An atomically thin sheet of boron nitride was studied in DFT-PBEsol, where its unit cell dimension a equals 2.505 Å, its mean nearest-neighbour distance equals 1.446 Å, its thickness between the outermost atoms equals 0.000 Å, its d$_{min}$(B–first shell) equals 1.446 Å and its longest B bond length in the first coordination shell equals 1.446 Å.

TiTaAl$_6$ (space group Cmmm) ((010) biaxial strain, ε = -3%) was studied in DFT-r2SCAN, where its unit cell dimension a equals 5.244 Å, its b equals 8.650 Å, its c lattice constant equals 5.247 Å, its calculated density equals 5.451 g/cm^3, its mean nearest-neighbour distance equals 2.617 Å and its d$_{min}$(Ti–first shell) equals 2.622 Å.

Within DFT-r2SCAN, α-silver orthovanadate is found to have a unit cell dimension a of 10.07 Å, a b of 4.989 Å, a c lattice constant of 10.21 Å, a calculated density of 6.298 g/cm^3, a mean nearest-neighbour distance of 1.915 Å and a β (conventional cell) of 115.6 deg. In experiments on it, a = 10.176, b = 4.978, c = 10.214 Å (single crystal, 100 K, single-crystal X-ray diffraction, on the paper's own axes).

Ba$_2$GaTaO$_6$ (space group Fm$\bar{3}$m) was studied in DFT-r2SCAN, where its unit cell dimension a equals 8.071 Å, its calculated density equals 7.850 g/cm^3 and its mean nearest-neighbour distance equals 2.176 Å.